Computed values

Formula; Symmetry; Case; experiment; Theory; Remark; Result
Pb3SnSe3Te; R3m; -3% biaxial strain in the (0001) plane; -; HSE; doubtful: the gap is so narrow that the bands may be crossed or inverted; calculated smallest direct gap 0.443 eV
VTa5Pt2; P-4m2; -; -; LAK; -; calculated band gap 0.00 eV
elemental silicon (Si); Ia-3; +1.2% strain applied along the [111] axis; unstrained Si (Ia-3): volume 18.26 Å³/atom (diffraction); PET-MAD-S 1.6 (machine-learned potential); -; volume 18.5 Å³ per atom
RhNiP; F-43m; -; -; rSCAN; -; calculated band gap 0.00 eV
NaSbS; P21/m; -; -; MACE-MPA-0 (machine-learned potential); -; lowest optical phonon at the zone centre (negative if imaginary) 33.94 cm⁻¹
ordered InP0.75As0.25; P3m1; +1.6% strain applied along the [0001] axis; -; PBEsol+D3; -; volume 26.2 Å³ per atom
AlB2N3; Imm2; -; -; DFT-LDA; -; calculated smallest direct gap 3.257 eV
TiNbCuAl3; R3m; -; -; r²SCAN; -; calculated band gap 0.00 eV